Calculated properties

With PBEsol, we obtain for NbWMn2 (Fm-3m) a density of states within about 0.2 eV of the Fermi level of 1.027 states/eV per atom and a mean Fermi velocity of 2.747 10⁵ m/s.
Calculations on Zr4PbC2Se (P-6m2) with r2SCAN+rVV10 yield a density of states within about 0.2 eV of the Fermi level of 0.335 states/eV per atom.
With PBEsol, we obtain for Pd3In (Pm-3m) (uniaxial strain ∥ [111]: +1.6%, transverse dimensions constant) a density of states within about 0.2 eV of the Fermi level of 0.836 states/eV per atom, a mean Fermi velocity of 3.472 10⁵ m/s, an energy relative to the unstrained cell of 2.940 meV/atom and a uniaxial stress, positive in tension of 4.081 GPa.
With TASK, we obtain for LaCr2Si2 (I4/mmm) (remark: not the ground state) a density of states within about 0.2 eV of the Fermi level of 0.483 states/eV per atom and a largest spin moment on one atom of 3.222 μB.
With PBEsol, we obtain for SrAg6Si2 (P4/mmm) (on the lattice of CaAg6Si2) a density of states within about 0.2 eV of the Fermi level of 0.290 states/eV per atom, an elastic constant C11 of 162.9 GPa, an elastic constant C13 of 97.60 GPa and an elastic constant C44 of 61.50 GPa.
With PBEsol+SOC, we obtain for CoPd3 (Cmmm) a density of states within about 0.2 eV of the Fermi level of 1.402 states/eV per atom, a largest spin moment on one atom of 2.045 μB and a largest orbital moment on one atom, in size of 0.129 μB. When CoPd3 (alloy, Fm-3m) is measured, the ordered moment is 2 μB (for Co, neutron diffuse scattering).
With TASK, we obtain for Y4PdPtN4 (Cmmm) a density of states within about 0.2 eV of the Fermi level of 0.023 states/eV per atom.
With r²SCAN, we obtain for Co7Pd (P-6m2) (+1% biaxial strain in the (10-10) plane, other dimensions held) a density of states within about 0.2 eV of the Fermi level of 0.790 states/eV per atom, a spin polarisation near the Fermi level of -68.42 % and a largest spin moment on one atom of 1.911 μB.
With r²SCAN, we obtain for Ag7Cu3 (C2/m) (at 12 GPa) a density of states within about 0.2 eV of the Fermi level of 0.241 states/eV per atom.
Calculations on NiZrGeAs (P4/nmm) with r2SCAN-L yield a density of states within about 0.2 eV of the Fermi level of 0.673 states/eV per atom, a spin polarisation near the Fermi level of -38.76 % and a largest spin moment on one atom of 0.206 μB.
Calculations on Pb3Bi4 (P-43m) (at p = 2 GPa) with optB88-vdW yield a density of states within about 0.2 eV of the Fermi level of 0.499 states/eV per atom.
Calculations on ZrTiFe2Ir2In2 (P-4m2) with HLE17 yield a density of states within about 0.2 eV of the Fermi level of 0.235 states/eV per atom.
With PBEsol+SOC, we obtain for PdAuSn6 (R-3) a density of states within about 0.2 eV of the Fermi level of 0.451 states/eV per atom.
Calculations on VRhCoIr (Pmmm) (+1.6% equibiaxial strain in (001)) with MGGAC yield a density of states within about 0.2 eV of the Fermi level of 0.540 states/eV per atom and a mean Fermi velocity of 4.341 10⁵ m/s.
With PBEsol, we obtain for Mn2FeAl2B2 (Cmmm) a density of states within about 0.2 eV of the Fermi level of 0.567 states/eV per atom.
With AM05, we obtain for CdSc2Ni (P4/mmm) a density of states within about 0.2 eV of the Fermi level of 0.725 states/eV per atom and a mean Fermi velocity of 4.237 10⁵ m/s.
With r²SCAN, we obtain for Sc3NiCu2Al3 (P-62m) a density of states within about 0.2 eV of the Fermi level of 0.505 states/eV per atom.
Calculations on inverse Heusler Mn2CuSi with PBEsol+SOC (remark: doubtful) yield a density of states within about 0.2 eV of the Fermi level of 0.656 states/eV per atom, a largest spin moment on one atom of 2.387 μB and a largest orbital moment on one atom, in size of 0.011 μB.
With HSE06, we obtain for ZrHf4Co (P4/mmm) (uniaxial [001] strain of +2.4%) a density of states within about 0.2 eV of the Fermi level of 0.808 states/eV per atom.
Calculations on CoNiFeCu (Pmm2) (+1.5% equibiaxial strain in (001)) with r²SCAN yield a density of states within about 0.2 eV of the Fermi level of 0.711 states/eV per atom, a spin polarisation near the Fermi level of -57.69 % and a largest spin moment on one atom of 2.920 μB.
Calculations on Hf6Sn2As (P-62m) with MS-B86bl yield a density of states within about 0.2 eV of the Fermi level of 0.417 states/eV per atom.
With vdW-DF3-opt1, we obtain for Y2Cr2B3 (C2/m) a density of states within about 0.2 eV of the Fermi level of 0.658 states/eV per atom.
With r²SCAN, we obtain for NbAgGe2 (P4/nmm) a density of states within about 0.2 eV of the Fermi level of 0.315 states/eV per atom, a shear modulus (Hill average) of 63.68 GPa, a Young's modulus (Hill average) of 165.1 GPa, an elastic constant C11 of 219.9 GPa, an elastic constant C12 of 138.2 GPa and an elastic constant C13 of 83.64 GPa.
Calculations on ScAuHg (P4/mmm) with optB88-vdW yield a density of states within about 0.2 eV of the Fermi level of 0.509 states/eV per atom.